Computed values

Pd2CuAl [Cmmm] by DFT (r2SCAN) -> lattice parameter along the a axis 5.649 Å, lattice parameter b 6.700 Å, lattice constant c 2.880 Å, density 9.244 g cm⁻³, average nearest-neighbor distance 2.622 Å
2H-aluminum nitride, ε_[0001] = -1%, uniaxial by PET-OMAD-S (machine-learned potential) -> volume per atom 10 Å^3/atom; vs experiment: unstrained AlN (P63mc): volume = 10.43 Å³/atom (diffraction)
orthorhombic ScGa₂AlN₄ [Amm2], +1.5% axial strain along [100] at fixed cross-section by DFT (PBEsol) -> E_strain 2.267 meV/atom, uniaxial normal stress (compression negative) 4.528 GPa
Ga4NAs2Sb [I-42m], at 0.5 GPa by TASK -> calculated VBM–CBM gap 1.0 eV
wurtzite boron phosphide by GFN1-xTB (tight binding) (remark: without LO-TO splitting) -> maximum zone-center phonon frequency (no LO-TO splitting) 789 cm⁻¹; vs experiment: BP (zinc blende, F-43m): highest zone-centre phonon = 794 cm⁻¹ (300 K, Raman scattering)
orthorhombic NiTe (nickel(II) telluride) [Cmcm], at the lattice parameters of PtTe by hybrid DFT (HSE06) -> calculated VBM–CBM gap 0.0 eV
trigonal W₂Ta₂S₇Se [P3m1] by HSE06+D3(BJ) -> E_f -1.1 eV atom⁻¹
tetragonal LaRu₂Si₂N [I4/mmm] by vdW-DF2 -> N(E) within ~0.4 eV of EF 0.367 states/eV per atom
tetragonal YTiRu₂ [P4/mmm] by DFT (r2SCAN) -> electron-phonon resistivity at 300 K 6 uOhm cm
CuS [P42/mmc] by MS1 -> calculated VBM–CBM gap 0.0 eV
orthorhombic BaCaNb₂B₈ [Immm] by hybrid DFT (HSE06) -> N(E) within ~0.4 eV of EF 0.227 states/eV per atom, highest zone-center phonon frequency of the computed cell 824.4 cm⁻¹
InAl3N4 [P3m1], +3% uniaxial strain along [0001] by DFT (PBEsol) -> volume per atom 12 Å^3/atom
rhombohedral Sn₃SbO₄F₃ [R3] by SevenNet-0 (machine-learned potential) -> elastic tensor component C44 10.84 GPa, Poisson's ratio (Voigt–Reuss–Hill average) 0.134, longitudinal acoustic velocity (polycrystalline average) 1.968 km/s, polycrystalline shear wave velocity 1.280 km/s, Debye temperature from elastic wave velocities 155.9 K
orthorhombic TiFeO₃ [Amm2] by hybrid DFT (HSE06) -> minimum optical phonon frequency ω_min at the Γ point (imaginary modes negative) 32.69 cm⁻¹
monoclinic CsKAg₂ZrS₄ [P2], (010) biaxial strain, ε = +1.2% by DFT (PBEsol) -> E_strain 1.373 meV/atom, mean in-plane stress (negative in compression) 0.664 GPa
orthorhombic TaW₃Ru₂ [Cmm2] by DFT (r2SCAN) -> N(E) within ~0.2 eV of EF 0.912 states/eV per atom, orientationally averaged unscreened plasma frequency 5.324 eV, product of resistivity and electron mean free path, averaged over directions 8.759 10⁻¹⁶ Ω m²